orthorhombic Hg3ZnS2Se2 in Cmm2 ([100] axis strained uniaxially by -3%) was studied in r²SCAN, where its unit-cell parameter a equals 8.090 Å, its b-axis length equals 8.419 Å, its c-axis length equals 6.044 Å, its ρ_calc equals 7.175 g/cc, its mean NN distance equals 2.461 Å and its shortest Zn nearest-neighbour distance equals 2.331 Å.
tetragonal strontium hafnium titanium oxide (Sr3HfTiO7) in I4mm (ε_biax = +1.5% in the (110) plane) was studied in r²SCAN, where its unit-cell parameter a equals 4.028 Å, its c-axis length equals 20.89 Å, its ρ_calc equals 5.893 g/cc, its mean NN distance equals 2.152 Å, its shortest Ti nearest-neighbour distance equals 1.938 Å and its distance from Ti to its farthest first-shell neighbor equals 2.015 Å.
Within GGA-PBEsol, monoclinic cadmium manganese sulfide (CdMnS2) in Cm (ε_biax = +1% in the (100) plane) is found to have a unit-cell parameter a of 6.778 Å, a b-axis length of 4.048 Å, a c-axis length of 6.978 Å, a ρ_calc of 4.262 g/cc, a mean NN distance of 2.398 Å and a shortest Cd nearest-neighbour distance of 2.505 Å.
Within r²SCAN, UFe3B2 in P6/mmm (+3% biaxial strain in the (0001) plane) is found to have a unit-cell parameter a of 5.223 Å, a c-axis length of 2.758 Å, a ρ_calc of 10.88 g/cc, a mean NN distance of 2.163 Å, a shortest B nearest-neighbour distance of 2.043 Å and a distance from B to its farthest first-shell neighbor of 2.043 Å. In the lab, unstrained UFe3B2 (P6/mmm) shows a = 5.049, c = 3 Å (X-ray diffraction).
Within r²SCAN, orthorhombic In5P3Sb2 in Imm2 (ε_biax = +3% in the (001) plane) is found to have a unit-cell parameter a of 4.485 Å, a b-axis length of 22.53 Å, a c-axis length of 5.922 Å, a ρ_calc of 5.052 g/cc, a mean NN distance of 2.627 Å and a shortest In nearest-neighbour distance of 2.577 Å.
monoclinic Y4Ag4Se3STe4 in Pm was studied in HSE, where its unit-cell parameter a equals 7.973 Å, its b-axis length equals 4.591 Å, its c-axis length equals 12.06 Å, its ρ_calc equals 6.044 g/cc, its mean NN distance equals 2.807 Å and its β (conventional cell) equals 102.8 deg.
monoclinic BaSrH2Br4 in Pm was studied in r²SCAN, where its unit-cell parameter a equals 5.991 Å, its b-axis length equals 4.859 Å, its c-axis length equals 8.244 Å, its ρ_calc equals 3.985 g/cc and its mean NN distance equals 2.485 Å.
MgTi2O4 in Fd-3m was studied in r²SCAN, where its unit-cell parameter a equals 8.491 Å, its ρ_calc equals 3.994 g/cc and its mean NN distance equals 1.984 Å. As measured, it has a = 8.474 Å (spinel, normal spinel) and a density of 4.05 g/cm³ (spinel, pycnometry).
orthorhombic MoPSb in Cmc21 (ε_biax = -2.4% in the (100) plane) was studied in r²SCAN, where its unit-cell parameter a equals 3.335 Å, its b-axis length equals 11.75 Å, its c-axis length equals 5.334 Å, its ρ_calc equals 7.904 g/cc, its mean NN distance equals 2.486 Å and its shortest Sb nearest-neighbour distance equals 2.484 Å.
B20 CoGe in P213 was studied in r²SCAN, where its unit-cell parameter a equals 4.579 Å, its ρ_calc equals 9.104 g/cc, its mean NN distance equals 2.356 Å, its shortest Co nearest-neighbour distance equals 2.356 Å and its distance from Co to its farthest first-shell neighbor equals 2.808 Å. In the lab, it shows a = 4.637 Å (cubic B20 (FeSi type), powder, earlier published value). In the lab, CoGe (Ni3Sn4 type, C2/m) shows a density of 8.24 g/cm³ (pycnometric).
layered perovskite Rb2NiF4 (ferromagnetic alignment) was studied in GGA-PBEsol, where its unit-cell parameter a equals 4.075 Å, its c-axis length equals 13.59 Å, its ρ_calc equals 4.498 g/cc and its mean NN distance equals 2.243 Å. Experiment gives Rb2NiF4 (tetragonal, I4/mmm) a = 4.087, c = 13.71 Å (X-ray powder diffraction).
Within HSE, monoclinic CaOF in C2/m is found to have a unit-cell parameter a of 6.430 Å, a b-axis length of 3.926 Å, a c-axis length of 6.331 Å, a ρ_calc of 3.150 g/cc, a mean NN distance of 2.051 Å and a β (conventional cell) of 97.95 deg.